Simulation summary

Q: What does WC give for PtGe$_{2}$ (Fm$\bar{3}$m)?
A: The ΔE$_{f}$ is -0.35 eV/atom.

Q: What does r2SCAN meta-GGA give for BaCuO$_{2}$ (Cmcm)?
A: The largest local spin magnetic moment μ$_{spin}$ is 0.567 μ_B.

Task: estimate the DFT (PBEsol) result for YHfPdCu (F$\bar{4}$3m).
Answer: average DOS within approximately ±0.2 eV of the Fermi level 0.785 states/eV per atom, average Fermi velocity 3.663 10⁵ m/s, direction-averaged Drude plasma frequency 4.525 eV and direction-averaged resistivity scaling figure of merit (ρ$_{0λ}$) 11.48 10⁻¹⁶ Ω m²

Q: What does MS2 give for ordered Si$_{0.5}$Ge$_{0.5}$ (Fmmm) (at 2 GPa)?
A: The average volume per atom is 22.1 A^3/atom.

Task: estimate the optPBE-vdW result for AlB$_{2}$N$_{3}$ (P3m1) (+0.5% uniaxial strain along [11-20]).
Answer: strain-induced change in total energy 0.243 meV atom⁻¹ and uniaxial tensile stress (negative in compression) 2.276 GPa

Q: What does DFT-LDA give for Mn$_{2}$FeGe (F$\bar{4}$3m) (remark: doubtful)?
A: The ΔE$_{f}$ is -0.16 eV/atom.

Q: What does DFT-LDA give for PdNiGe (P4/nmm) (+1% uniaxial strain along [110])?
A: The average DOS within approximately ±0.2 eV of the Fermi level is 0.159 states/eV per atom, the strain-induced change in total energy is 0.901 meV atom⁻¹ and the uniaxial tensile stress (negative in compression) is 2.186 GPa.

Q: What does r2SCAN+SOC give for TiSi2-type RuAl$_{2}$?
A: The average volume per atom is 13.7 A^3/atom.

Task: estimate the DFT (PBEsol) result for V2Pt3Zn (P4/mmm).
Answer: ΔE$_{f}$ -0.59 eV/atom

Task: estimate the HSE06 hybrid DFT result for KBe$_{4}$Sb$_{3}$ (P4/mmm).
Answer: electron effective mass m* 0.15 m_e

Task: estimate the DFT-LDA result for TiFeCoAl (F$\bar{4}$3m).
Answer: ΔE$_{f}$ -0.67 eV/atom

Q: What does r2SCAN0 give for 8H-SiC (P63mc) (+3% uniaxial strain along [1-100], other dimensions held)?
A: The calculated bandgap is 3.45 eV.
In the lab, unstrained SiC (8H, P63mc) shows a band gap of 2.86 eV (indirect, exciton gap).

Q: What does DFT (PBEsol) give for tetragonal BaPbO$_{3}$ (+1% biaxial strain in the (100) plane)?
A: The average volume per atom is 15.8 A^3/atom.
Measurements on unstrained BaPbO3 (C2/m) find a volume of 15.47 Å³/atom (diffraction).

Task: estimate the SOGGA result for AgCuCdGeSe$_{4}$ (I$\bar{4}$).
Answer: ΔE$_{f}$ -0.26 eV/atom

Task: estimate the r2SCAN meta-GGA result for MgSc$_{2}$SnO$_{6}$ (R3) (at 4 GPa).
Answer: unit-cell edge length a 5.262 Å, c-axis length 14.06 Å, crystal density 4.860 g/cm^3, nearest-neighbor distance averaged over all atoms 2.035 Å, min. O–1NN distance 2.025 Å and maximum distance from O to its first-shell neighbors 2.202 Å

Q: What does HSEsol give for LiAgAl$_{2}$ (P4/mmm) (on the lattice of PdAgAl2)?
A: The average DOS within approximately ±0.2 eV of the Fermi level is 0.264 states/eV per atom and the average Fermi velocity is 9.399 10⁵ m/s.

Task: estimate the PET-MAD-S 1.6 (machine-learned potential) result for ordered CdAs$_{0.5}$P$_{1.5}$ (C2).
Answer: isotropic aggregate V$_{S}$ 2.262 km/s and elastic-constant Debye temperature T$_{D}$ 262.4 K

Q: What does MS-PBEl give for Ti$_{2}$CuAl$_{3}$ (P3m1)?
A: The ΔE$_{f}$ is -0.13 eV/atom.

Q: What does HSE06 hybrid DFT give for alpha-Pt$_{2}$Si (-2% uniaxial strain along [001])?
A: The average volume per atom is 15.2 A^3/atom.
Experimentally, unstrained Pt2Si (I4/mmm) has a volume of 15.49 Å³/atom (diffraction).

Q: What does BEEF-vdW give for Mo$_{5}$RuPtAl (Pmm2)?
A: The average DOS within approximately ±0.2 eV of the Fermi level is 0.645 states/eV per atom.

Q: What does DFT (PBEsol) give for InAl2GaAsSb3 (Pm)?
A: The G$_{VRH}$ is 28.62 GPa, the VRH Young's modulus is 72.89 GPa, the highest zone-center phonon frequency of the computed cell is 322.1 cm^-1, the mixing enthalpy with respect to Pm InAl$_{3}$AsSb$_{3}$ and Pm InGa$_{3}$AsSb$_{3}$ is -8.009 meV atom⁻¹, the Voigt-Reuss-Hill Poisson ratio ν$_{VRH}$ is 0.274 and the empirically predicted hardness H$_{V}$ is 4.321 GPa.

Q: What does HSE06 hybrid DFT give for MgCoGe (P4/nmm) (-0.75% biaxial strain in the (001) plane) (remark: without LO-TO splitting)?
A: The maximum zone-center phonon frequency (no LO-TO splitting) is 316 cm^-1.

Task: estimate the PET-OMAD-S (machine-learned potential) result for chalcopyrite CdGeAs2 (I-42d) (+3.6% shear strain between [001] and [110]).
Answer: strain-induced change in total energy 3.479 meV atom⁻¹ and shear component of the stress tensor 1.237 GPa

Task: estimate the DFT (PBEsol) result for La$_{2}$IrTe (R$\bar{3}$m).
Answer: unit-cell edge length a 4.240 Å, c-axis length 22.41 Å, crystal density 8.533 g/cm^3 and nearest-neighbor distance averaged over all atoms 2.997 Å